Calculated properties

[PBEsol] lanthanum tantalate (LaTaO4) (P-4m2, #115), at 4.5 GPa: cell parameter a = 3.581 Å, lattice parameter c = 5.615 Å, volumetric mass density = 8.852 g/cc, mean nearest-neighbor separation = 2.152 Å, average nearest-neighbor distance at the 8-coordinate La site = 2.427 Å
[PBE+D3(BJ)] palladium disulfide (PdS2) (Pbca, #61): cell parameter a = 5.528 Å, b-axis lattice constant = 5.591 Å, lattice parameter c = 7.075 Å, volumetric mass density = 5.181 g/cc, mean nearest-neighbor separation = 2.172 Å, minimum nearest-neighbour distance for Pd = 2.342 Å [measured: a = 5.46, b = 5.541, c = 7.531 Å (powder, on the paper's own axes), density 4.71 g/cm³ (orthorhombic)]
[PBE] La2PbHfO6 (R-3): cell parameter a = 6.206 Å, lattice parameter c = 14.90 Å, volumetric mass density = 7.615 g/cc, mean nearest-neighbor separation = 2.200 Å, shortest Pb–neighbor distance in the first coordination shell = 2.567 Å, first-shell Pb bond distance (max.) = 2.567 Å
[PBE] InAlSb2 (R3m, #160), -1% uniaxial strain along [0001]: cell parameter a = 4.555 Å, lattice parameter c = 22.05 Å, volumetric mass density = 4.843 g/cc, mean nearest-neighbor separation = 2.732 Å, shortest In–neighbor distance in the first coordination shell = 2.820 Å, first-shell In bond distance (max.) = 2.853 Å
[PBEsol] CuAl2B6 (C2/m, #12), -1.2% biaxial strain in the (001) plane: cell parameter a = 8.155 Å, b-axis lattice constant = 2.968 Å, lattice parameter c = 6.212 Å, volumetric mass density = 4.054 g/cc, mean nearest-neighbor separation = 1.919 Å, shortest Al–neighbor distance in the first coordination shell = 2.318 Å
[PBEsol] MgZnO2 (Cm), at 6 GPa: cell parameter a = 11.49 Å, b-axis lattice constant = 3.233 Å, lattice parameter c = 5.538 Å, volumetric mass density = 4.457 g/cc, mean nearest-neighbor separation = 1.939 Å, shortest Zn–neighbor distance in the first coordination shell = 1.935 Å
[PBE] Sc8AlGaN10 (R-3m, #166): cell parameter a = 3.163 Å, lattice parameter c = 76.62 Å, volumetric mass density = 4.474 g/cc, mean nearest-neighbor separation = 2.220 Å
[LDA] manganese selenide (MnSe) (Fm-3m, #225): cell parameter a = 5.117 Å, volumetric mass density = 6.638 g/cc, mean nearest-neighbor separation = 2.559 Å [measured: MnSe (cubic, Fm-3m): density 5.45 g/cm³ (298 K)]
[PBE] FeCo2Pt (Cm, #8), -1.5% uniaxial strain along [001]: cell parameter a = 8.982 Å, b-axis lattice constant = 5.304 Å, lattice parameter c = 6.261 Å, volumetric mass density = 12.32 g/cc, mean nearest-neighbor separation = 2.513 Å, shortest Co–neighbor distance in the first coordination shell = 2.467 Å
[PBE+D3(BJ)] W3MoSe6Te2 (Pmm2): cell parameter a = 3.336 Å, b-axis lattice constant = 13.09 Å, lattice parameter c = 5.769 Å, volumetric mass density = 9.074 g/cc, mean nearest-neighbor separation = 2.565 Å, shortest W–neighbor distance in the first coordination shell = 2.530 Å
[PBE] Nb3S4 (P6_3/m, #176): cell parameter a = 9.631 Å, lattice parameter c = 3.389 Å, volumetric mass density = 4.965 g/cc, mean nearest-neighbor separation = 2.482 Å [measured: a = 9.583, c = 3.376 Å (hexagonal)]
[r2SCAN] Nb4CN2 (I4/mmm, #139): cell parameter a = 4.421 Å, lattice parameter c = 8.704 Å, volumetric mass density = 8.035 g/cc, mean nearest-neighbor separation = 2.150 Å, shortest N–neighbor distance in the first coordination shell = 2.176 Å, first-shell N bond distance (max.) = 2.211 Å